Ga2Y in P6/mmm, #191
functional: PBEsol
ρλ perpendicular to the c-axis: 13.27 10⁻¹⁶ Ω m²
ρλ product along [001]: 17.39 10⁻¹⁶ Ω m²

AgNO3 in R-3c, #167, on the lattice of NaNO3
functional: LDA
remark: doubtful
hole effective mass m_h* harmonically averaged over directions: 2.055 mₑ

antifluorite Li2S, at 15 GPa
functional: PBE
shear modulus (VRH average): 43.43 GPa
E_VRH: 112.9 GPa
single-crystal elastic constant C11: 142.3 GPa
single-crystal elastic constant C12: 69.41 GPa
single-crystal elastic constant C44: 48.80 GPa

rock-salt LuS in Fm-3m, #225
functional: PBEsol
DOS within ~0.2 eV of E_F: 0.406 states/eV per atom
mean carrier speed at the Fermi energy: 9.551 10⁵ m/s
Drude ħω_p (rms average over x, y and z): 7.430 eV
⟨ρλ⟩ (orientational average): 9.086 10⁻¹⁶ Ω m²

rock-salt ScP in Fm-3m, #225
functional: PBEsol
ρ_calc: 3.487 g cm⁻³
average nearest-neighbour interatomic distance: 2.625 Å
cell parameter a: 5.249 Å
average of the 6 shortest interatomic distances from the P site: 2.625 Å
experiment: density = 3.28 g/cm³ (X-ray), a = 5.312 Å (NaCl type)

fcc Ca in Fm-3m
functional: MS2
mean atomic volume: 42.2 Å³/atom
experiment: volume = 43.63 Å³/atom (299 K, diffraction)

AlGa2P3 in I-4m2, #119, on the lattice of In2AlP3
functional: LDA
calculated minimum direct band gap: 0.826 eV

BeTe in F-43m, -1% uniaxial strain along [111]
functional: PBEsol
ν_H: 0.228
longitudinal sound velocity v_l (polycrystalline): 4.778 km s⁻¹
aggregate shear-wave velocity V_S: 2.836 km s⁻¹
θ_D^el: 334.2 K

AgLaSb2 in P4/nmm, #129
functional: PBEsol+SOC
calculated E_gap: 0.00 eV
experiment: band gap = 0 eV (a metal, no gap)

L12 Pd3La
functional: WC
mean atomic volume: 18.1 Å³/atom
experiment: volume = 18.85 Å³/atom (diffraction)

CaGaSiH in P3m1
functional: PBEsol
ρ_calc: 3.506 g cm⁻³
average nearest-neighbour interatomic distance: 2.066 Å
cell parameter a: 4.054 Å
lattice parameter c: 4.623 Å
average distance from the Ga site to its first coordination shell: 1.750 Å
experiment: a = 4.091, c = 4.763 Å (diffraction)

Ru2RhTa in P4/mmm, #123
functional: PBEsol
mean atomic volume: 14.3 Å³/atom